GaBAs2 in P-4m2, at 9 GPa by DFT (PBEsol) (remark: doubtful: two programs disagree under PBEsol) -> κ_l,avg (300 K) 61.72 W/m-K, lattice thermal conductivity in the c direction at room temperature 51.71 W/m-K, κ_l,avg (300 K, no isotope scattering) 64.41 W/m-K
trigonal SnI2 (tin iodide) in P3m1, no. 156, +3.38% [0001]/[1-100] shear strain by TASK -> theoretical minimum direct energy gap 2.807 eV; vs measured: SnI2 (layered 2H-PbI2 type (1T) monolayer, P-3m1): band gap 2.9 eV (monolayer, film, scanning tunnelling spectroscopy)